DFT results

GGA-PBE run on NbMoReS6, neutral V(S) defect (next to 2 Nb and 1 Re) in a sheet, 27-site supercell finished: E_vac − E_CBM = 4.76 eV
BKS (force field) run on alpha-quartz SiO2 finished: volume per atom = 12.7 Å³/atom; vs lab value: volume 12.62 Å³/atom (diffraction)
rigid-ion Morse (force field) run on Mg3ZnO4 (Pm-3m) finished: maximum zone-centre phonon frequency ω_max of the modelled cell = 654.3 cm-1, ΔH_mix relative to MgO (Fm-3m) and ZnO (Fm-3m) = 2.530 meV per atom
r²SCAN run on Ge2SeTe (Cm), neutral Te-on-Se antisite (site 2 of 3), 36-atom cell, from the pure elements finished: formation enthalpy = 0.31 eV
GGA-PBE run on TiTa2NbC4 (R3m), neutral C vacancy (next to 6 Ta), 32-atom cell, from the pure elements finished: formation enthalpy = 0.50 eV
GGA-PBEsol run on TiGeSi (C2/c), (001) face, slab thickness = 10.8 Å finished: ⟨d_NN⟩ = 2.556 Å, slab thickness d between the centres of the outermost atoms = 9.027 Å, shortest interatomic distance = 2.484 Å
GGA-PBE run on SiSn (Pmm2), As(Sn) defect (site 3 of 4), 6.25% As substitution finished: calculated energy gap between occupied and unoccupied states = 0.000 eV
GGA-PBEsol run on GeSiP2, sheet finished: calculated VBM–CBM gap = 1.63 eV
GGA-PBEsol run on Nb2Cr2CN (P4mm), Zr(Nb) defect (next to 4 C and 1 N), 1 in every 8 substituted finished: electronic DOS in a window of about ±0.4 eV centered on the Fermi energy = 0.490 states/eV per atom
MACE-MPA-0 (machine-learned potential) run on Ge3C (P-4m2) finished: arithmetic mean of the Voigt and Reuss shear moduli = 37.44 GPa, aggregate Young's modulus Y (VRH) = 102.6 GPa, mixing energy relative to C and Ge in the Fd-3m structure = 417.9 meV per atom, VRH Poisson's ratio = 0.370, longitudinal acoustic velocity (polycrystalline average) = 5.639 km s⁻¹, transverse sound velocity v_t of the polycrystalline aggregate = 2.559 km s⁻¹
AM05 run on Sr2NF (R-3m) finished: electron band mass = 0.32 m_0
rev-vdW-DF2 run on Ba3Al3SiGe2 (R32), As(Si) defect, 1 in every 4 substituted finished: electronic DOS in a window of about ±0.4 eV centered on the Fermi energy = 0.480 states/eV per atom
MACE-MPA-0+D3(BJ) (machine-learned potential) run on Lu2SO2 (Ima2) finished: volume per atom = 16.1 Å³/atom
GGA-PBEsol run on FeB (Cmcm), (001) face, slab thickness = 5.9 Å finished: surface energy γ = 3.47 J/m2
optB88-vdW run on Ge2RhVTe6, sheet finished: highest spin moment of any atom = 1.906 μB
rev-vdW-DF2 run on beta-MgCl2 (P-3m1), sheet, 4-layer stack finished: cleaving energy = 0.21 J/m2
GGA-PBEsol run on HfZrO4 (Pc), (010) face, slab thickness = 10.5 Å (remark: doubtful: the cells may differ in a second way, such as a distortion that only some of them made, so their differences needn't come from the stated change) finished: calculated VBM–CBM gap = 3.97 eV
GGA-PBE run on C14 TaCo2 (P63/mmc), (10-10) face, slab thickness = 4.1 Å finished: net magnetic moment μ = 0.32 μB/atom
GGA-PBEsol run on InGa3N4 (P3m1), Mn(Ga) defect (site 2 of 3), 8.33% Mn substitution finished: cell length a = 3.269 Å, lattice parameter c = 10.69 Å, mean distance between the dopant and its 4 nearest neighbours = 1.974 Å, per-atom volume change ΔV/V_0 = 0.150 %
GGA-PBE run on NbAs (I41md), (100) face, slab thickness = 5.2 Å finished: work function = 4.52 eV
GGA-PBEsol run on AlSnN2Br (I-4m2) finished: elastic modulus C33 = 251.1 GPa, elastic modulus C44 = 60.30 GPa, VRH Poisson's ratio = 0.278, longitudinal acoustic velocity (polycrystalline average) = 6.114 km s⁻¹, transverse sound velocity v_t of the polycrystalline aggregate = 3.391 km s⁻¹, Debye temperature derived from elastic moduli = 451.2 K
PET-OMat-S (machine-learned potential) run on Cd4S2TeSe (Pmm2), Sb(Se) defect, 1 in every 4 substituted finished: substitutional energy = 1.97 eV
PET-MAD-S 1.6 (machine-learned potential) run on NbMo5 (Cmmm) finished: arithmetic mean of the Voigt and Reuss shear moduli = 89.62 GPa, aggregate Young's modulus Y (VRH) = 228.1 GPa
LDA run on In2AsBi (P4mm), sheet, thickness 1 layer (remark: doubtful) finished: work function = 4.18 eV